First-principles data

We ran DFT (PBEsol) on ZrPtGe (space group F-43m) (-1% uniaxial strain along [110]) and found that its polycrystalline longitudinal elastic wave velocity v_l is 4.893 km s⁻¹, its polycrystalline shear wave velocity is 2.506 km s⁻¹ and its Debye temperature from elastic constants is 312.4 K.
We ran hybrid DFT (HSE06) on AlH₃ (aluminum hydride) (space group R3̄c) and found that its calculated band gap is 3.65 eV. As measured, it has an optical gap of 3.72 eV (powder, UV-vis diffuse reflectance absorption edge).
When TiVGe₂ (space group P4/mmm) is calculated with DFT (PBE), the mean density of states in a window of roughly ±0.2 eV centred on E_F is 0.846 states/eV per atom and the mean Fermi speed is 2.472 10⁵ m/s.
When alpha-ThSi2-type lanthanum disilicide (space group I4₁/amd) is calculated with PW91, the mean density of states in a window of roughly ±0.2 eV centred on E_F is 0.514 states/eV per atom.
When rhombohedral germanium telluride (-1% biaxial strain in the (0001) plane) is calculated with DFT (PBEsol), the second-order elastic constant C33 is 56.89 GPa, the second-order elastic constant C44 is 46.41 GPa, the elastic strain energy is 1.724 meV per atom, the direction-averaged in-plane stress σ_ip (positive for tension) is -1.053 GPa, the Voigt-Reuss-Hill Poisson ratio ν_VRH is 0.194 and the polycrystalline longitudinal elastic wave velocity v_l is 3.805 km s⁻¹. Measurements on unstrained GeTe (R3m) find a Poisson's ratio of 0.27 (resonant ultrasound spectroscopy at room temperature). Measurements on unstrained GeTe (rhombohedral, R3m) find a longitudinal speed of sound of 3.384 km/s (ceramic, 300 K, ultrasonic flaw detector).
We ran MACE-MPA-0 (machine-learned potential) on MgZn₃ (space group P6₃/mmc) (remark: doubtful: the cell and its end members may not have kept one structure) and found that its alloy formation energy referenced to the P63/mmc phases of zinc and magnesium is -66.49 meV per atom.
We ran DFT (r2SCAN) on IrAgCu₂ (space group I4̄m2) and found that its mean density of states in a window of roughly ±0.2 eV centred on E_F is 0.597 states/eV per atom, its mean Fermi speed is 2.849 10⁵ m/s, its second-order elastic constant C11 is 187.7 GPa, its second-order elastic constant C12 is 204.6 GPa, its second-order elastic constant C13 is 161.2 GPa and its second-order elastic constant C33 is 229.0 GPa.
We ran PET-OMAD-S (machine-learned potential) on In2S3 (space group Cc) and found that its B_0 is 21 GPa. In experiments on In2S3 (I41/amd), the bulk modulus is 63 GPa (powder, high-pressure X-ray diffraction).
We ran PET-MAD-S 1.6 (machine-learned potential) on CaZn₂P₂ (space group P3̄m1) and found that its isotropic average of the lattice thermal conductivity tensor at 300 K is 6.421 W/mK, its κ_L (⊥ c, 300 K) is 7.040 W/mK, its c-axis lattice thermal conductivity at 300 K is 5.184 W/mK and its average κ_L at 300 K (isotopically pure) is 6.676 W/mK. When it is measured, the thermal conductivity is 3.3 W/(m K) (295 K, experimental lattice thermal conductivity).
When hexagonal Li3P (space group P63/mmc) is calculated with DFT (PBEsol) (remark: doubtful), the a is 4.198 Å, the unit-cell parameter c is 7.501 Å, the average distance from each atom to its closest neighbor is 2.456 Å and the shortest Li–neighbor distance in the first coordination shell is 2.424 Å. Experimentally, it has a = 4.229, c = 7.557 Å (167 K, diffraction).
When Sc2InN3 (space group I4/mmm) (+0.75% biaxial strain in the (001) plane) is calculated with r2SCAN+rVV10, the elastic strain energy is 1.440 meV per atom and the direction-averaged in-plane stress σ_ip (positive for tension) is 2.864 GPa.
We ran DFT (r2SCAN) on TaGa₃ (space group I4/mmm) (-1.2% biaxial strain in the (001) plane) and found that its mean density of states in a window of roughly ±0.2 eV centred on E_F is 0.153 states/eV per atom, its mean Fermi speed is 4.014 10⁵ m/s, its Drude plasma frequency for light polarized in the basal plane is 2.497 eV, its unscreened plasma frequency along c is 2.641 eV, its basal-plane resistivity scaling figure of merit (ρ_0λ) is 47.56 10⁻¹⁶ Ω m² and its elastic strain energy is 4.988 meV per atom.